Crystal  Symmetry  System  observed  Theory  Remark  Result
InAl4Te7  Pmn2_1, No. 31  -  -  r2SCAN  -  a-axis length 17.34 Å; b-axis lattice constant 7.074 Å; unit-cell parameter c 6.927 Å
PtPdNi2  R-3m  Co substituting for Ni (next to 9 Ni and 3 Pd), 6.25% Co  -  PBEsol  -  a-axis length 2.650 Å; unit-cell parameter c 50.83 Å; mean distance between the dopant and its 12 nearest neighbours 2.575 Å; change in cell volume per atom 0.045 %
1T-PtSe2  -  Ge replacing Pt (GePt), 1 in every 9 substituted  -  r2SCAN+D3(BJ)  -  a-axis length 3.699 Å; unit-cell parameter c 5.479 Å; mean distance between the dopant and its 6 nearest neighbours 2.549 Å; change in cell volume per atom 2.400 %
ordered MgGeP0.5As1.5  C2, No. 5  Te replacing As (TeAs) (site 1 of 2), 1 in every 12 substituted  -  r2SCAN  -  a-axis length 12.46 Å; b-axis lattice constant 5.902 Å; unit-cell parameter c 5.949 Å; mean distance between the dopant and its 4 nearest neighbours 2.760 Å; change in cell volume per atom 2.001 %
Cd4SSe2Te  Amm2  P substituting for S, 1 in 4  -  r2SCAN  -  a-axis length 4.336 Å; b-axis lattice constant 8.645 Å; unit-cell parameter c 12.55 Å; mean distance between the dopant and its 4 nearest neighbours 2.533 Å; change in cell volume per atom -0.224 %
NbSiSb  P4/nmm, No. 129  -  -  r2SCAN  -  a-axis length 3.652 Å; unit-cell parameter c 8.213 Å; calculated density 7.359 g cm⁻³; mean nearest-neighbor separation 2.702 Å; mean separation ⟨d⟩ between antimony and its 9 closest neighbors 3.037 Å
YFe2Ge2  I4/mmm, No. 139  As replacing Ge (AsGe), 10% As substitution  -  PBEsol  -  a-axis length 3.961 Å; unit-cell parameter c 9.843 Å; mean distance between the dopant and its 5 nearest neighbours 2.341 Å; change in cell volume per atom -0.164 %
In2GaAl3P6  Pm  Si substituting for In (site 2 of 2), 1 in 4  -  r2SCAN  -  a-axis length 6.877 Å; b-axis lattice constant 3.921 Å; unit-cell parameter c 9.567 Å; mean distance between the dopant and its 4 nearest neighbours 2.322 Å; change in cell volume per atom -2.752 %
V4CrCo  P4/mmm, No. 123  -  -  r2SCAN  -  a-axis length 2.902 Å; unit-cell parameter c 8.751 Å; calculated density 7.091 g cm⁻³; mean nearest-neighbor separation 2.501 Å; minimum interatomic distance 2.499 Å
LaPdPb  P31m, No. 157  Sn replacing Pb (SnPb), 1 in every 9 substituted  -  r2SCAN  -  a-axis length 7.836 Å; unit-cell parameter c 4.216 Å; mean distance between the dopant and its 4 nearest neighbours 2.862 Å; change in cell volume per atom -0.426 %
LaCoC2  Cc, No. 9  Ni replacing Co (NiCo), 1 in every 8 substituted  -  r2SCAN  -  a-axis length 5.466 Å; b-axis lattice constant 5.467 Å; unit-cell parameter c 7.418 Å; mean distance between the dopant and its 4 nearest neighbours 2.025 Å; change in cell volume per atom 0.245 %
Mg8Au3Bi2  Cmmm, No. 65  -  -  r2SCAN  -  a-axis length 9.052 Å; b-axis lattice constant 14.60 Å; unit-cell parameter c 4.529 Å
BaPbZr2O6  Cm, No. 8  -  -  r2SCAN  -  a-axis length 5.979 Å; b-axis lattice constant 5.912 Å; unit-cell parameter c 8.364 Å
Y2MnS4  Cmc2_1, No. 36  O replacing S (OS) (site 4 of 4), 1 in every 16 substituted  -  r2SCAN  not the ground state  a-axis length 3.757 Å; b-axis lattice constant 12.38 Å; unit-cell parameter c 12.73 Å; change in cell volume per atom -2.049 %
ordered In0.625Ga0.375As  Pmm2, No. 25  P replacing As (PAs) (site 1 of 6), 1 in every 16 substituted  -  r2SCAN  -  a-axis length 4.189 Å; b-axis lattice constant 8.381 Å; unit-cell parameter c 11.88 Å; mean distance between the dopant and its 4 nearest neighbours 2.482 Å; change in cell volume per atom -0.462 %
sodalite-type Ca4Al6O13  -  -  a = 8.821 Å (powder diffraction)  PBEsol  -  a-axis length 8.784 Å